First-principles data

PBE+D3(BJ) gives MoW3S8 (Imm2) (-1.2% uniaxial strain along [001]) a cell parameter a of 3.161 Å, a lattice parameter b of 24.26 Å, a lattice constant c of 5.395 Å, a ρ of 7.255 g/cm^3, a mean distance to the closest neighbouring atom of 2.396 Å and a shortest Mo–X distance (X in the first shell) of 2.396 Å. DFT-PBE gives hexagonal cadmium(II) telluride a cell parameter a of 4.675 Å, a lattice constant c of 7.666 Å, a ρ of 5.493 g/cm^3 and a mean distance to the closest neighbouring atom of 2.866 Å. When CdTe (P63mc) is measured, a = 4.57, c = 7.47 Å (wurtzite, 298 K) and the density is 5.9 g/cm³ (wurtzite, 300 K). DFT-PBE gives hcp metallic silver (P6₃/mmc, hexagonal) a cell parameter a of 2.931 Å, a lattice constant c of 4.801 Å, a ρ of 10.03 g/cm^3, a mean distance to the closest neighbouring atom of 2.931 Å, a shortest Ag–X distance (X in the first shell) of 2.931 Å and a first-shell Ag bond distance (max.) of 2.937 Å. When it is measured, a = 2.93, c = 4.79 Å (diffraction). When Ag (Fm-3m) is measured, the density is 10.5 g/cm³ (pure). DFT (r2SCAN) predicts that NiWO4 (P2/c) (no spin) has a cell parameter a of 4.518 Å, a lattice parameter b of 5.591 Å, a lattice constant c of 4.891 Å, a ρ of 8.240 g/cm^3 and a mean distance to the closest neighbouring atom of 1.885 Å. Experimentally, NiWO4 (monoclinic wolframite, P2/c) has a = 4.599, b = 5.664 Å (300 K, powder XRD, on the paper's own axes). DFT-PBE predicts that Cr3Te4 (C2/m) (-1% biaxial strain in the (010) plane) has a cell parameter a of 13.96 Å, a lattice parameter b of 4.031 Å, a lattice constant c of 6.901 Å, a ρ of 6.466 g/cm^3, a mean distance to the closest neighbouring atom of 2.743 Å and a shortest Te–X distance (X in the first shell) of 2.712 Å. As measured, Cr3Te4 (monoclinic NiAs-derived, ordered Cr vacancies, C2/m) has a = 13.985, b = 3.934, c = 6.866 Å (ceramic, 300 K, powder XRD, on the paper's own axes). DFT-PBEsol predicts that rhombohedral Ge₃As₅ (R3m, rhombohedral) (pressure: 1 GPa) has a cell parameter a of 7.483 Å, a lattice constant c of 9.651 Å, a ρ of 6.306 g/cm^3, a mean distance to the closest neighbouring atom of 2.530 Å and a ⟨d⟩ from the Ge site to its 6 NNs of 2.700 Å. DFT-PBEsol predicts that cubic PtCo₃ (Pm3̄m, cubic) (pressure: 10 GPa) has a cell parameter a of 3.559 Å, a ρ of 13.70 g/cm^3, a mean distance to the closest neighbouring atom of 2.517 Å, a shortest Pt–X distance (X in the first shell) of 2.517 Å, a first-shell Pt bond distance (max.) of 2.517 Å and a dilatation ΔV/V of -3.723 %. Experimentally, PtCo3 (Pm-3m) at ambient pressure has a = 3.664 Å. DFT-PBE gives trigonal MgCd₂SeTe₂ (P3m1, trigonal) (biaxial ε_∥ = +2%, (0001) plane) a cell parameter a of 4.650 Å, a lattice constant c of 10.93 Å, a ρ of 4.732 g/cm^3, a mean distance to the closest neighbouring atom of 2.752 Å, a shortest Mg–X distance (X in the first shell) of 2.588 Å and a first-shell Mg bond distance (max.) of 2.831 Å.